First-principles data

Ta2Pd4Au3(001) surface in #12, slab thickness = 16.3 Å / r2SCAN meta-GGA / surface energy: 1.67 J/m2
TaAu5(110) surface in #12, slab thickness = 11.1 Å / r²SCAN+rVV10 / surface energy: 1.65 J/m2
Pd2NiZn in #225, neutral Ni on the Pd site, 32-atom supercell / r2SCAN meta-GGA / mean outward shift of the defect site's first shell of neighbours: -0.060 Å / largest shift of a host atom: 0.080 Å
YRuZn4 in F-43m, neutral Y-on-Zn antisite, 24-atom cell, from the pure elements / r2SCAN meta-GGA / formation energy: 1.84 eV
Cu5Al(10-10) surface in #189, slab thickness = 7.6 Å / r2SCAN meta-GGA / density of states within about 0.2 eV of the Fermi level: 0.320 states/eV per atom
La4YAl3O12 in #2 / r2SCAN meta-GGA / energy of mixing from LaYO3 and LaAlO3 in the Pnma structure: 71.62 meV/atom
CaIn2Te2S2 in C2 / HSE06 hybrid DFT / mean distance from Te to its 2 nearest neighbours: 2.795 Å / mean distance from S to its 2 nearest neighbours: 2.493 Å
Ni9Ge2As in P4/mmm, neutral As vacancy, 48-atom cell, from the pure elements / r2SCAN meta-GGA / formation energy: 2.22 eV
cadmium silicon phosphide chalcopyrite / r2SCAN meta-GGA / mean electronic relative permittivity: 9.607 / long-wavelength refractive index (mean over directions): 3.099 [experiment: refractive index = 3.379 (at 632.8 nm, along c, 300 K)]
BaLaAgS3 in Cmcm, Bi substituting for S (5-fold site), 1 in 18 / B3PW91 (remark: doubtful) / calculated widest gap near the Fermi level: 0.957 eV / calculated gap between filled and empty levels: 0.957 eV
ScAsTe in #129, neutral missing Te atom, 24-atom supercell / optB88-vdW (remark: doubtful) / density of states within about 0.4 eV of the Fermi level: 0.270 states/eV per atom
RuPt4Cu2Al in #123, neutral Al on the Cu site (next to 4 Al and 8 Pt), 32-atom supercell / r2SCAN meta-GGA / mean outward shift of the defect site's first shell of neighbours: 0.003 Å / largest shift of a host atom: 0.096 Å
CoPt2(110) surface in #139, slab thickness = 3.8 Å / GAM / density of states within about 0.2 eV of the Fermi level: 1.395 states/eV per atom / spin polarisation near the Fermi level: -72.20 % / largest spin moment on one atom: 2.228 μB
Ta4SnC2P, (11-20) film, about 8 Å thick (on the ordered crystal's own axes) / HSE03 / density of states within about 0.2 eV of the Fermi level: 0.430 states/eV per atom
RuFeTe4 in #10, Te-site Bi (3-fold site), 1/16 substitution / WC (remark: doubtful: it includes the strain energy of another functional's geometry) / substitution energy: 0.74 eV
SrLa2SnO6(001) surface in #14, slab thickness = 12.0 Å / N12-SX / calculated smallest direct gap: 3.483 eV
NbWS2Te2, S-site P (next to 2 Nb and 1 W) in a sheet, 1/12 substitution / r2SCAN meta-GGA (remark: doubtful: the cells may differ in a second way, such as a distortion that only some of them made, so their differences needn't come from the stated change) / mean distance from the doped site to its 3 nearest neighbours: 2.402 Å
TiNb3C3 in #160, neutral missing C atom (site 2 of 3), 28-atom simulation cell, with respect to the elemental phases / r2SCAN meta-GGA / formation energy: 1.79 eV
rhombohedral lanthanum gallate, La-site Ta, 1/8 substitution / r2SCAN meta-GGA (remark: doubtful: the result may have an error that comes from the set-up or the analysis) / largest spin moment on one atom: 0.978 μB
Ti4GaC3 in P63/mmc, N substituting for C (site 2 of 2), 16.7% N / DFT (PBEsol) / density of states within about 0.4 eV of the Fermi level: 0.316 states/eV per atom
Ba2TaO4(001) surface in #139, slab thickness = 19.9 Å / SevenNet-0 (machine-learned potential) / surface energy: 0.11 J/m2
Nb2Mo3 in P4/mmm, (110) surface, 9.0 Å film / MS1 / density of states within about 0.2 eV of the Fermi level: 0.743 states/eV per atom
MnTe2 (manganese ditelluride) in #164 / DFT-LDA (remark: doubtful; without LO-TO splitting) / highest zone-center phonon: 255 cm-1 [experiment: MnTe2 (Pa-3): highest zone-centre phonon = 183 cm⁻¹ (single crystal, polarised Raman scattering)]
Cu3AgAl4O8 in R-3m / MACE-MPA-0 (machine-learned potential) / elastic constant C44: 36.73 GPa / highest zone-centre vibration of the computed cell: 698.5 cm⁻¹ / energy of mixing from CuAlO2 and AgAlO2 in the R-3m structure: 15.58 meV/atom / Poisson's ratio (Hill average): 0.306 / longitudinal speed of sound in a polycrystal: 7.077 km/s / transverse speed of sound in a polycrystal: 3.740 km/s